When orthorhombic ScGa2AlN4 in Cmmm (under biaxial strain of +1% in the (010) plane) is calculated with PBEsol, the mean atomic volume is 9.7 Å3/atom.

When monoclinic Ta4NiIr7 in C2/m is calculated with PBEsol, the mean atomic volume is 14.8 Å3/atom.

We ran PBEsol on trigonal Hg3Cd3SeTe5 in P3m1 and found that its mean atomic volume is 33.4 Å3/atom.

When trigonal CaSr2Sb2 in P-3m1 is calculated with vdW-DF3-opt1, the mean atomic volume is 35.4 Å3/atom.

When monoclinic TiMoSi4 in C2/m is calculated with PET-OMAD-S (machine-learned potential), the mean atomic volume is 13.5 Å3/atom.

We ran PBEsol on LiKO in R3m and found that its mean atomic volume is 15.2 Å3/atom.

When rhombohedral HgCd2S2Se in R3m is calculated with LDA, the mean atomic volume is 25.6 Å3/atom.

As measured, unstrained Mg2Si (Fm-3m) has a volume of 21.34 Å³/atom (diffraction). We ran PBEsol on antifluorite dimagnesium silicide (under biaxial strain of +1% in the (001) plane) and found that its mean atomic volume is 21.4 Å3/atom.

We ran rVV10 on CN2OS2 in P212121 (at 4 GPa) and found that its mean atomic volume is 14.5 Å3/atom.

When tetragonal LaPtGaN in P4/nmm is calculated with HSE03, the mean atomic volume is 17.6 Å3/atom.

When Mg2CdO3 in P-6m2 is calculated with MACE-MPA-0 (machine-learned potential), the mean atomic volume is 13.2 Å3/atom.

We ran PET-OMAD-S (machine-learned potential) on trigonal Cu3Te2 in P-3m1 and found that its mean atomic volume is 19.0 Å3/atom.

We ran PET-MAD-S 1.6 (machine-learned potential) on tetragonal ScZrSi2P2 in P4mm and found that its mean atomic volume is 17.3 Å3/atom.

When unstrained CdSe (P63mc) is measured, the volume is 28.05 Å³/atom (diffraction). When hexagonal cadmium(II) selenide (under uniaxial strain of -2.25% in the [11-20] direction) is calculated with SOGGA, the mean atomic volume is 27.8 Å3/atom.

We ran HSE06 on tetragonal YTi2InC in P4/mmm and found that its mean atomic volume is 17.6 Å3/atom.

In experiments on unstrained LaAlO3 (R-3c), the volume is 10.85 Å³/atom (diffraction). When rhombohedral lanthanum aluminium oxide (under biaxial strain of -1.5% in the (0001) plane) is calculated with r2SCAN+D3(BJ)-ATM, the mean atomic volume is 10.6 Å3/atom.

We ran r2SCAN on rhombohedral WMoSi3C5 in R3m and found that its mean atomic volume is 11.4 Å3/atom.

Measurements on unstrained GaP (F-43m) find a volume of 20.24 Å³/atom (diffraction). We ran PET-MAD-S 1.6 (machine-learned potential) on hexagonal gallium monophosphide (under uniaxial strain of -0.8% in the [11-20] direction) and found that its mean atomic volume is 20.1 Å3/atom.

When tetragonal AgLiHgSiS4 in I-4 is calculated with SevenNet-l3i5 (machine-learned potential), the mean atomic volume is 22.2 Å3/atom.

When tetragonal BaMoS4 in I41/a is calculated with PBEsol, the mean atomic volume is 27.2 Å3/atom.

When tetragonal Mg2AgAlSe4 in I-42m is calculated with PET-OMAD-S (machine-learned potential), the mean atomic volume is 25.1 Å3/atom.

We ran BEEF-vdW on monoclinic Re3FeB4 in Pm (remark: doubtful) and found that its mean atomic volume is 9.7 Å3/atom.

We ran PBEsol on cubic In3GaSb4 in P-43m and found that its mean atomic volume is 33.1 Å3/atom.

We ran HSE06 on tetragonal Al4AsS3 in I4/mmm (under uniaxial strain of +3.6% in the [001] direction) and found that its mean atomic volume is 17.5 Å3/atom.

We ran PET-MAD-S 1.6 (machine-learned potential) on tetragonal CaAl4 in I4/mmm and found that its mean atomic volume is 21.0 Å3/atom.

We ran optB88-vdW on cubic RuCoAl2 in Fm-3m and found that its mean atomic volume is 12.7 Å3/atom.

When monoclinic Lu3Cu2AgO6 in C2/m is calculated with HSE06, the mean atomic volume is 15.1 Å3/atom.

We ran SOGGA on MgGa2Te4 in P-42m and found that its mean atomic volume is 30.9 Å3/atom.

When trigonal HfZrPtS6 in P3m1 (under biaxial strain of +1.5% in the (0001) plane) is calculated with HSE06+D3(BJ), the mean atomic volume is 20.4 Å3/atom.

When rhombohedral Pb3Sn2Se4Te in R3m is calculated with HSE06, the mean atomic volume is 29.6 Å3/atom.

When tetragonal BePbN2 in I-42d is calculated with MACE-MPA-0 (machine-learned potential), the mean atomic volume is 12.0 Å3/atom.

When rhombohedral CsZn2BO3Cl2 in R32 (under biaxial strain of -1% in the (0001) plane) is calculated with HSE06, the mean atomic volume is 23.2 Å3/atom.